PBEsol run on monoclinic Ag₈CaSr₃ (C2, #5) finished: V/N = 24 Å³/atom
HSE06 run on rhombohedral potassium hexachlorocadmate (R-3c, #167), ε_biax = -1.5% in the (0001) plane finished: V/N = 29 Å³/atom [observed: unstrained K4CdCl6 (R-3c): volume 28.41 Å³/atom (diffraction)]